Calculated properties

We ran r2SCAN+rVV10 on BiGe₅Te₄ (#139) and found that its D(EF) with spin-orbit interaction is 0.19 per eV per atom.

We ran r2SCAN+U on Cr₂FeS₄ (#12) (remark: without LO-TO splitting) and found that its highest phonon wavenumber at q = 0 (without LO–TO splitting) is 369 cm^-1. Measurements on Cr2FeS4 (cubic spinel, Fd-3m) find a highest zone-centre phonon of 380 cm⁻¹ (single crystal, FIR reflectivity).

When GaPt₂Hf₂Sb (#122) is calculated with r2SCAN with spin–orbit coupling (remark: The undoped crystal's own electrons and holes change the coefficient by 10 μV/K or more up to 10¹⁸ per cm³ at 900 K, and the second set's often at heavier doping and lower temperature too. Those values hang on the gap, and on giving electrons and holes the same relaxation time. HSE06 gives these bands a gap of 1.20 eV), the a-axis electrical conductivity per relaxation time σ/τ of the undoped material at 600 K is 0.00050 ×10¹⁸ per Ω m s, the a-axis electrical conductivity per relaxation time σ/τ of the undoped material at 900 K is 0.024 ×10¹⁸ per Ω m s, the intrinsic σ/τ along c at 600 K is 0.00045 ×10¹⁸ per Ω m s and the intrinsic σ/τ along c at 900 K is 0.021 ×10¹⁸ per Ω m s.

When Co₃Sc₂Si (#194) is calculated with r2SCAN, the pressure dependence ∂νi/∂P of the highest-frequency vibration is 5.1 cm-1/GPa, the Grüneisen parameter γi of the highest-wavenumber mode is 1.93, the minimum mode Grüneisen parameter γ_min (ω ≥ 50 cm-1) is 0.51 and the elastic bulk modulus is 136 GPa.

When AlTi₈C₄ (#87) is calculated with r2SCAN, the computed E_gap is 0.0 eV.

When holes in Bi₂Se₃O₉ (#14) is calculated with HSE06 (remark: The holes are so heavy that they may hop rather than move in bands, which the calculation assumes), the Seebeck coefficient α for a doping density of 1e+18/cm³ at 600 K is 749 uV/K, the Seebeck coefficient α for a doping density of 1e+19/cm³ at 600 K is 551 uV/K, the Seebeck coefficient α for a doping density of 1e+20/cm³ at 600 K is 352 uV/K and the Seebeck coefficient α for a doping density of 1e+21/cm³ at 600 K is 153 uV/K.

When MnCaF₅ (#15) is calculated with r2SCAN+U and HSE06, the electronic dielectric constant is 2.16, the ε0 − ε∞ is 3.65, the n is 1.47, the birefringence Δn is 0.058, the normal-incidence reflectivity from ε∞ is 0.036 and the clamped-ion polarisability is 6.76 Å³ per formula unit.

When PtSbS (#198) is calculated with r2SCAN, the phonon energy ħω below which 50% of the resistivity ρ(77 K) arises is 10 meV.

We ran r2SCAN on AgMg2InTe4 (I-42m) and found that its slope of the VB edge energy vs. temperature at room temperature in a fixed cell is 0.22 meV/K, its shift of the valence band top due to zero-point vibrations in a fixed cell is 30 meV and its valence band edge shift at room temperature (fixed lattice) is 82 meV.

We ran r2SCAN+U on PdMnY₂O₆ (#14) (at 300 K) and found that its κL is 4.7 W/m·K, its lattice thermal conductivity κl in the absence of isotopic disorder is 4.7 W/m·K, its lattice thermal conductivity κL for 100 nm grains is 3.3 W/m·K, its thermal diffusivity of the lattice is 1.6 mm²/s, its volumetric heat capacity at constant volume is 2.87 MJ/(m³ K) and its anharmonic linewidth/frequency (heat-capacity-weighted, %) is 2.2.

When CuNi₃Ca₂ (#166) is calculated with r2SCAN, the a-axis resistivity at room temperature is 23 μΩ cm and the ρ (I ∥ c) at room temperature is 20 μΩ cm.

We ran r2SCAN+U on SrNi2(PO4)2 (P-1) and found that its square root of the per-axis mean-square displacement (MSD) of Sr at 298 K is 0.088 angstrom, its square root of the per-axis mean-square displacement (MSD) of Ni at 298 K is 0.082 angstrom, its square root of the per-axis mean-square displacement (MSD) of P at 298 K is 0.069 angstrom and its square root of the per-axis mean-square displacement (MSD) of O at 298 K is 0.090 angstrom.

When electron carriers in PtBaAs (#198) is calculated with HSE06 with spin–orbit coupling, the Seebeck coefficient α for a doping density of 1e+18/cm³ at 900 K is -4 uV/K, the Seebeck coefficient α for a doping density of 1e+19/cm³ at 900 K is -4 uV/K, the Seebeck coefficient α for a doping density of 1e+20/cm³ at 900 K is -7 uV/K and the Seebeck coefficient α for a doping density of 1e+21/cm³ at 900 K is -38 uV/K.

When α-AlCaBaF₇ is calculated with r2SCAN, the electronic dielectric constant is 2.20, the ε0 − ε∞ is 6.22, the n is 1.48, the birefringence Δn is 0.015, the normal-incidence reflectivity from ε∞ is 0.038 and the clamped-ion polarisability is 9.19 Å³ per formula unit.

When holes in VCu₃Se₂S₂ (#35) is calculated with r2SCAN with spin–orbit coupling (remark: The undoped crystal's own electrons and holes change the coefficient by 10 μV/K or more up to 10¹⁸ per cm³ at 900 K, and the second set's often at heavier doping and lower temperature too. Those values hang on the gap, and on giving electrons and holes the same relaxation time. r2SCAN usually makes a gap too narrow. HSE06 gives these bands a gap of 1.77 eV), the Seebeck coefficient α for a doping density of 1e+18/cm³ at 900 K is 578 uV/K, the Seebeck coefficient α for a doping density of 1e+19/cm³ at 900 K is 528 uV/K, the Seebeck coefficient α for a doping density of 1e+20/cm³ at 900 K is 336 uV/K and the Seebeck coefficient α for a doping density of 1e+21/cm³ at 900 K is 154 uV/K.

When AgLaBaTe₃ (#11) is calculated with r2SCAN+rVV10 and r2SCAN, the αe is 1.39, the electron polaron binding energy is 25 meV, the electron effective mass including polaronic renormalisation is 0.62 mₑ, the hole polaron coupling constant (Froehlich alpha) is 1.96, the hole polaron binding energy is 35 meV and the polaronic hole mass is 1.3 mₑ.